As measured, In4Te3 (Pnnm) has a = 12.749 Å (single crystal, single-crystal X-ray diffraction, on the paper's own axes). According to RPBE, orthorhombic In4Te3 (space group Pnnm) has a unit-cell edge length a of 13.332 Å, a unit-cell edge length b of 16.898 Å and a c lattice constant of 4.542 Å.

When Ti4CdCu3O12 (Im-3) is measured, a = 7.384 Å (ceramic). According to r2SCANh, cubic Ti4CdCu3O12 (space group Im-3) has a unit-cell edge length a of 7.364 Å.

As measured, SnCsCl3 (Pm-3m) has a = 5.589 Å (powder XRD). At the BLYP level, cubic SnCsCl3 shows a unit-cell edge length a of 5.748 Å.

In experiments on MnCO3 (R-3c), a = 4.777, c = 15.66 Å (rhodochrosite, synthetic). According to DFT-PBEsol, rhodochrosite (MnCO3) (space group R-3c) has a unit-cell edge length a of 4.745 Å and a c lattice constant of 15.394 Å.

Experimentally, SnPdHf (F-43m) has a = 6.299 Å (diffraction). At the DFT (r2SCAN) level, half-Heusler SnPdHf shows a unit-cell edge length a of 6.317 Å.

When MnS (Fm-3m) is measured, a = 5.21 Å (NaCl type (B1), 299 K). According to RPBE, alpha-MnS (space group Fm-3m) has a unit-cell edge length a of 5.209 Å.

When B4C (R-3m) is measured, a = 5.61, c = 12.14 Å (hR15). According to AM05, rhombohedral B4C (space group R-3m) has a unit-cell edge length a of 5.617 Å and a c lattice constant of 12.058 Å.

Experiment gives CrN (Fm-3m) a = 4.14 Å (X-ray diffraction). At the r2SCAN-L level, rock-salt CrN (space group Fm-3m) shows a unit-cell edge length a of 4.143 Å.

According to r2SCAN+rVV10, Pb4(BO3)2(SO4) (space group P21/c) has a unit-cell edge length a of 6.914 Å, a unit-cell edge length b of 15.777 Å, a c lattice constant of 9.504 Å and a beta of 109.77 degrees.

Experimentally, Ru4CeP12 (Im-3) has a = 8.038 Å (X-ray diffraction). At the rVV10 level, skutterudite Ru4CeP12 shows a unit-cell edge length a of 8.173 Å.

According to BEEF-vdW, triclinic CuCsS6 (space group P-1) has a unit-cell edge length a of 7.616 Å, a unit-cell edge length b of 11.147 Å, a c lattice constant of 11.559 Å, a unit cell angle ∠(b, c) of 74.39 degrees, a beta of 84.64 degrees and a lattice angle γ of 77.54 degrees.

When Li4GeS4 (Pnma) is measured, a = 14.034, b = 7.755, c = 6.15 Å (diffraction, on the paper's own axes). At the DFT (r2SCAN) level, thio-LISICON Li4GeS4 shows a unit-cell edge length a of 14.072 Å, a unit-cell edge length b of 7.750 Å and a c lattice constant of 6.181 Å.

At the DFT (r2SCAN) level, inverse spinel Fe2NiO4 (space group Imma) shows a unit-cell edge length a of 5.889 Å, a unit-cell edge length b of 5.888 Å and a c lattice constant of 8.268 Å.

Experiment gives TiNiO3 (R-3) a = 5.03, c = 13.784 Å (295 K, powder X-ray diffraction). At the BEEF-vdW level, ilmenite-type TiNiO3 shows a unit-cell edge length a of 5.085 Å and a c lattice constant of 13.942 Å.

When NbCsB2O6 (Pmn21) is measured, a = 7.527, b = 3.988, c = 9.717 Å (diffraction, on the paper's own axes). At the BEEF-vdW level, orthorhombic NbCsB2O6 (space group Pmn21) shows a unit-cell edge length a of 7.631 Å, a unit-cell edge length b of 4.131 Å and a c lattice constant of 9.857 Å.

Experimentally, SnO (P4/nmm) has a = 3.79, c = 4.83 Å (romarchite). At the PBE0 level, alpha-SnO shows a unit-cell edge length a of 3.799 Å and a c lattice constant of 5.029 Å.

When CuSO4·5H2O (P-1) is measured, a = 5.968, b = 6.096, c = 10.637 Å (single crystal, 100 K, single-crystal X-ray diffraction, on the paper's own axes). According to optB88-vdW, chalcanthite (CuSO4·5H2O) has a unit-cell edge length a of 5.999 Å, a unit-cell edge length b of 6.031 Å, a c lattice constant of 10.700 Å, a unit cell angle ∠(b, c) of 77.64 degrees, a beta of 82.38 degrees and a lattice angle γ of 73.03 degrees.

Experiment gives GdPd (Cmcm) a = 3.736, b = 10.55, c = 4.548 Å (diffraction, on the paper's own axes). According to DFT-PBEsol, GdPd (space group Cmcm) has a unit-cell edge length a of 3.719 Å, a unit-cell edge length b of 10.525 Å and a c lattice constant of 4.503 Å.

In experiments on CoSi2 (Fm-3m), a = 5.364 Å (cubic). At the r2SCAN-L level, fluorite-type CoSi2 shows a unit-cell edge length a of 5.334 Å.

According to optB88-vdW, BSb (space group F-43m) has a unit-cell edge length a of 5.279 Å.

In the lab, MnP4 (P-1) shows a = 5.861, b = 5.104, c = 5.836 Å (diffraction, on the paper's own axes). According to revPBE+D3, 2-MnP4 has a unit-cell edge length a of 5.028 Å, a unit-cell edge length b of 5.721 Å, a c lattice constant of 5.770 Å, a unit cell angle ∠(b, c) of 107.48 degrees, a beta of 115.96 degrees and a lattice angle γ of 93.99 degrees.

At the rVV10 level, monoclinic Na2B8O13 (space group P21/c) shows a unit-cell edge length a of 8.372 Å, a unit-cell edge length b of 17.830 Å, a c lattice constant of 6.519 Å and a beta of 98.09 degrees.

Experimentally, PrFe4P12 (Im-3) has a = 7.813 Å (diffraction). At the revPBE level, PrFe4P12 (space group Im-3) shows a unit-cell edge length a of 7.856 Å.

When FeI2 (P-3m1) is measured, a = 4.05, c = 6.752 Å (trigonal layered CdI2-type, 300 K, powder X-ray diffraction). According to DFT (LDA), FeI2 (space group P-3m1) has a unit-cell edge length a of 3.765 Å and a c lattice constant of 5.987 Å.